First-principles data

| Compound | Space group | Case | Functional | Theoretical bandgap [eV] | experimental value |
|---|---|---|---|---|---|
| Al5P4As (100) surface | I-4, #82 | film 8.7 angstroms in thickness | HSE06@PBE | 1.20 | - |
| tetragonal bismuth oxyiodide | P4/nmm, #129 | sheet, 2-layer-thick film | PBE+D3(BJ) | 1.58 | bulk BiOI (P4/nmm): band gap 1.76 eV (indirect) |
| BiSbTe3 | P2/m, #10 | - | HSE06@PBE | 0.58 | - |
| Ta2O5 | Cmmm | - | HSE06@PBE | 3.94 | Ta2O5 (phase not stated): band gap 3.9 eV |
| BaCaF4 | R-3m | - | SCAN | 7.03 | - |
| CoNbO4 | C2/m | - | PBEsol+U | 2.03 | - |
| SnCdSeTe (11-20) surface | R3m, #160 | film 6.5 angstroms in thickness | r2SCAN+SOC | 1.55 | - |
| Ca2Mg2OF6 | Pmmn, #59 | - | HSE | 6.48 | - |
| germanium telluride | - | (100) film, thickness of about 12 Å, with substitution of the outermost Ge by Cd | DFT-LDA | 0.00 | - |
| Ca2SbCl (11-20) surface | P3m1, #156 | film 6.9 angstroms in thickness | HSE06@PBE | 1.65 | - |
| hexagonal LaCl3 | P63/m | - | HSE | 5.78 | band gap 7.0 eV |
| Sb2Y3Al3N8 | Pm, #6 | - | HSE06@PBE | 0.95 | - |
| WSiC2 (11-20) surface | P63mc, #186 | film 6.2 angstroms in thickness | GGA-PBEsol | 0.18 | - |
| ε-indium monoselenide | - | sheet, 3-layer-thick film | DFT-LDA | 0.62 | InSe (P-6m2): optical gap 2.84 eV (film, 1 layer, 300 K, photoluminescence) |
| zinc-blende CdTe | F-43m | (110) surface, 11.5 Å film | GGA-PBEsol | 1.31 | bulk CdTe (F-43m): band gap 1.45 eV (bulk) |
| Ni3Sn2Bi2 (110) surface | C2/m, #12 | film 11.6 angstroms in thickness | GGA-PBEsol | 0.00 | - |